Computed values

Task: estimate the PBEsol result for InGa<sub>3</sub>AlN<sub>5</sub> (R3m, #160) (remark: doubtful).
Answer: ε(0) 11.2

Q: What does r2SCAN give for BaCa<sub>2</sub>SiO<sub>5</sub> (P-42m, #111)?
A: The ε(0) is 32.6.

Q: What does PBEsol give for ZnV<sub>2</sub>O<sub>6</sub> (Amm2, #38)?
A: The ε(0) is 15.2.
In the lab, ZnV2O6 (C2/m) shows a static permittivity of 14.6 (polycrystal, microwave dielectric measurement).

Q: What does r2SCAN give for 1:2 ordered perovskite Ba<sub>3</sub>CaTa<sub>2</sub>O<sub>9</sub> (shear strain of +3% between the [1-100] and [11-20] directions)?
A: The ε(0) is 50.4.
Experimentally, unstrained Ba3CaTa2O9 (P-3m1) has a static permittivity of 30 (ceramic, at microwave frequency).

Q: What does r2SCAN+D3(BJ) give for LaCuS2 (P3m1)?
A: The ε(0) is 14.8.

Task: estimate the r2SCAN result for Ca<sub>2</sub>MgSe<sub>3</sub> (Immm, #71).
Answer: ε(0) 23.7

Q: What does r2SCAN give for K3ClBr2 (P-3m1) (at 0.5 GPa)?
A: The ε(0) is 4.6.

Task: estimate the r2SCAN result for Mg<sub>2</sub>ZnCdTe<sub>4</sub> (Pm, #6) (+1.2% biaxial strain parallel to (001)).
Answer: ε(0) 8.9

Task: estimate the PBEsol+D3(BJ) result for wurtzite BeO (P6<sub>3</sub>mc, #186) (shear strain of +2.25% between the [1-100] and [11-20] directions).
Answer: ε(0) 6.9
Experiment gives unstrained BeO (P63mc) a static permittivity of 6.4 (ceramic, 298 K).

Q: What does r2SCAN give for Al<sub>5</sub>C<sub>3</sub>N (P6<sub>3</sub>mc, #186) (+1% biaxial strain parallel to (0001))?
A: The ε(0) is 14.5.

Task: estimate the LDA result for Cs<sub>2</sub>PdH<sub>6</sub> (Fm-3m, #225).
Answer: ε(0) 5.7

Q: What does r2SCAN give for Sr<sub>2</sub>AsCl (R-3m, #166) (under biaxial strain of +3% in the (0001) plane, other dimensions fixed)?
A: The ε(0) is 16.8.

Task: estimate the r2SCAN result for SrCd2F6 (P-31m).
Answer: ε(0) 7.7

Q: What does PBEsol give for SrInClBr2 (P21/m)?
A: The ε(0) is 12.0.

Q: What does PBEsol give for SrZrF<sub>6</sub> (P312, #149)?
A: The ε(0) is 6.4.

Q: What does PBEsol give for Li4OCl2 (I4/mmm)?
A: The ε(0) is 16.5.

Q: What does r2SCAN give for double perovskite Ba<sub>2</sub>YSbO<sub>6</sub>?
A: The ε(0) is 21.7.
Experimentally, Ba2YSbO6 (Fm-3m) has a static permittivity of 25 (cubic).

Task: estimate the PBEsol result for Cs<sub>3</sub>TeO<sub>4</sub>F (P-43m, #215) (+3% biaxial strain parallel to (111)).
Answer: ε(0) 9.6

Task: estimate the PBEsol result for La<sub>4</sub>Ti<sub>3</sub>O<sub>12</sub> (R-3, #148) (+1.5% biaxial strain parallel to (0001)).
Answer: ε(0) 78.4

Q: What does r2SCAN+D4 give for CuInSiS<sub>4</sub> (I-4, #82) (+0.5% biaxial strain parallel to (001))?
A: The ε(0) is 9.0.

Task: estimate the PBEsol result for SrCa<sub>5</sub>O<sub>6</sub> (C2/m, #12) (-1% biaxial strain parallel to (001)).
Answer: ε(0) 16.7

Q: What does PBEsol give for CuAgB2S2Se2 (C2)?
A: The ε(0) is 10.8.

Q: What does r2SCAN+D3(BJ) give for Cd<sub>2</sub>Sc<sub>3</sub>InO<sub>8</sub> (R-3m, #166) (under biaxial strain of -3.6% in the (0001) plane, other dimensions fixed)?
A: The ε(0) is 11.7.

Task: estimate the r2SCAN result for RbIBrCl (R3m, #160).
Answer: ε(0) 11.2

Q: What does PBEsol give for GaVO4 (F-43m)?
A: The ε(0) is 4.9.

Task: estimate the PBEsol result for InTaO<sub>4</sub> (C2/m, #12) (+1.5% [010] uniaxial strain, lateral dimensions fixed).
Answer: ε(0) 17.5

Q: What does r2SCAN give for AgCu<sub>2</sub>PS<sub>4</sub> (Pmn2<sub>1</sub>, #31) (+1.6% biaxial strain parallel to (001))?
A: The ε(0) is 9.9.

Task: estimate the PBEsol result for InAlP2 (P-4m2).
Answer: ε(0) 12.1

Q: What does r2SCAN give for Ca<sub>2</sub>LaTaO<sub>6</sub> (R-3, #148) (at the lattice parameters of Sr<sub>2</sub>LaTaO<sub>6</sub>)?
A: The ε(0) is 34.3.
In the lab, unstrained Ca(La0.5Ta0.5)O3 (alloy, perovskite, P21/c) shows a static permittivity of 23 (ceramic, microwave frequency).

Task: estimate the r2SCAN result for CsClF<sub>6</sub> (R-3m, #166).
Answer: ε(0) 7.6

Task: estimate the PBEsol result for SrPbSn<sub>2</sub>O<sub>6</sub> (R3, #146).
Answer: ε(0) 15.0

Task: estimate the PBEsol result for Li<sub>2</sub>MgGeS<sub>2</sub>Se<sub>2</sub> (C2, #5).
Answer: ε(0) 7.7